zinc-blende cadmium(II) telluride (space group F-43m, cubic), Sn incorporated on the Te sublattice, 1 in 16
functional: HSE06+SOC
remark: doubtful: the moment doesn't fit the electron count, so bands are partly filled on this k-mesh
calculated widest gap near the Fermi level: 0.322 eV
net spin moment of the cell: 1.768 μB
largest spin moment on one atom: 0.383 μB
largest orbital moment on one atom, in size: 0.198 μB
observed: undoped CdTe (F-43m): band gap 1.5 eV (bulk)

Li2AgInCl6 (space group R3, rhombohedral), Hg incorporated on the In sublattice, 1 in 4
functional: HSE06 hybrid DFT
substitution energy: 3.68 eV

Li5CuO4 (space group C2/m, monoclinic), Ag incorporated on the Cu sublattice, 1 in 7
functional: BEEF-vdW
remark: doubtful: it includes the strain energy of another functional's geometry
substitution energy: 1.08 eV

MgZnAl4O8 (space group R3m)
functional: HSE06 hybrid DFT
calculated widest gap near the Fermi level: 5.302 eV
calculated gap between filled and empty levels: 5.302 eV

orthorhombic perovskite ScVO3
functional: optB88-vdW
calculated band gap: 0.00 eV

Ta3WC3 (space group R3m, rhombohedral), (11-20) surface, 7.7 Å film
functional: r2SCAN+SOC
density of states within about 0.2 eV of the Fermi level: 0.497 states/eV per atom

Y6MoO12 (space group R-3, rhombohedral), Ti incorporated on the Y sublattice, 1 in 12
functional: HSE06 hybrid DFT
remark: doubtful: differences from other cells or methods may come from unequal k-meshes, smearings or other settings
largest spin moment on one atom: 0.577 μB

YNbAsO (space group P4/nmm), (100) surface, 9.8 Å film
functional: DFT-LDA
density of states within about 0.2 eV of the Fermi level: 0.464 states/eV per atom

cerium fluorosulfide (space group P4/nmm, tetragonal), (100) surface, 13.6 Å film
functional: DFT (PBEsol)
calculated band gap: 0.00 eV
observed: bulk CeSF (P4/nmm): optical gap 2.08 eV (at an unstated temperature, by optical spectroscopy)

ordered WSe1.5Te0.5 (space group Pm, monoclinic), 2D sheet, 1 layer
functional: HSE06+D3(BJ)
remark: doubtful: it includes the strain energy of another functional's geometry
energy of formation: -0.25 eV per atom

Nb3S4 (space group P63/m)
functional: MS1
density of states within about 0.4 eV of the Fermi level: 0.418 states/eV per atom

Mg3Y2Au4, (10-10) film, about 8 Å thick (on the ordered crystal's own axes), with Ag for the outermost Au
functional: rMGGAC
work function: 3.31 eV

KRhSe2 (space group R-3m)
functional: HSE06 hybrid DFT
remark: doubtful: it includes the strain energy of another functional's geometry
energy of formation: -0.93 eV per atom

Ti2CuAl3 (space group P6_3/mmc, hexagonal), (10-10) surface, 4.4 Å film
functional: DFT (PBEsol)
surface energy: 1.87 J/m²

Zr4FeGa (space group P4/mcc, tetragonal), neutral Zr-site vacancy, 24-atom cell, from the pure elements
functional: HSE06 hybrid DFT
remark: doubtful: it includes the strain energy of another functional's geometry
defect formation energy: 2.88 eV

Y3AsS2 (space group P-3m1, trigonal), (10-10) surface, 6.8 Å film
functional: vdW-DF2
work function: 3.22 eV

TiGaAl (space group I4_1/amd, tetragonal)
functional: HSE06 hybrid DFT
density of states within about 0.4 eV of the Fermi level: 0.328 states/eV per atom

GeAs2Te4 (space group R-3m, rhombohedral), 2D sheet, 2 layers
functional: r2SCAN meta-GGA
hole mass (harmonic mean over directions): 0.228 m_e

Ti4SnC2P (space group P-6m2)
functional: TM
density of states within about 0.4 eV of the Fermi level: 0.389 states/eV per atom

Ba3Zr2TiO9 (space group P-3m1), neutral Ba interstitial, 30-atom cell, from the pure elements
functional: SevenNet-0 (machine-learned potential)
defect formation energy: 7.09 eV

NiAu3 (space group P4/mmm), (110) surface, 10.2 Å film
functional: HSE06 hybrid DFT
remark: doubtful: it includes the strain energy of another functional's geometry
surface energy: 1.18 J/m²

Mn2FePdNi2 (space group P4mm), (110) surface, 3.9 Å film
functional: r2SCAN+rVV10
density of states within about 0.2 eV of the Fermi level: 0.642 states/eV per atom
largest spin moment on one atom: 4.228 μB

Hf3S3Se2Te (space group P3m1, trigonal), neutral Hf-site vacancy (next to 3 S), 36-atom cell
functional: mBEEF
density of states within about 0.4 eV of the Fermi level: 0.109 states/eV per atom

SnSi7C8 (space group C2), neutral C vacancy (site 3 of 4), 48-atom cell, from the pure elements
functional: r2SCAN meta-GGA
remark: doubtful: the run may have ended in a false, metastable or unconverged electronic or spin state
defect formation energy: 4.94 eV

FeRhS4 (space group P2_1/c, monoclinic), neutral S antisite on the Rh site, 24-atom cell, from the pure elements
functional: r2SCAN meta-GGA
defect formation energy: 5.02 eV

corundum-type In2O3 (space group R-3c), Lu substituting for In, 1 in 12
functional: DD-r2SCANH
calculated widest gap near the Fermi level: 3.580 eV
calculated gap between filled and empty levels: 3.580 eV
observed: undoped In2O3 (corundum (α), R-3c): optical gap 3.7 eV

SnSi5 (space group P3m1, trigonal), B incorporated on the Si sublattice (site 1 of 10), 1 in 30
functional: DFT-LDA
remark: doubtful: it includes the strain energy of another functional's geometry
substitution energy: 0.13 eV

CaNi4Ge6 (space group I-42m), (001) surface, 13.1 Å film
functional: HSE06 hybrid DFT
remark: doubtful: it includes the strain energy of another functional's geometry
surface energy: 0.67 J/m²

UCoGe (space group Pnma, orthorhombic)
functional: r2SCAN meta-GGA
remark: doubtful
net moment: 0.47 μB per atom
observed: saturation moment per atom 0.01 μB (orthorhombic TiNiSi-type)

hafnium trisulphide (space group P2_1/m, monoclinic), Sb incorporated on the S sublattice (site 3 of 3), 1 in 24
functional: r2SCAN+D3(BJ)
substitution energy: 4.00 eV

MgZrNi2Bi2 (space group I-42d, tetragonal), (110) surface, 10.9 Å film
functional: HSE12s
remark: doubtful: the gap is so narrow that the bands may be crossed or inverted
calculated smallest direct gap: 0.142 eV

La3TiPd12 (space group P4/mmm, tetragonal), Sr incorporated on the La sublattice (site 1 of 2), 1 in 6
functional: DFT (PBEsol)
density of states within about 0.4 eV of the Fermi level: 0.392 states/eV per atom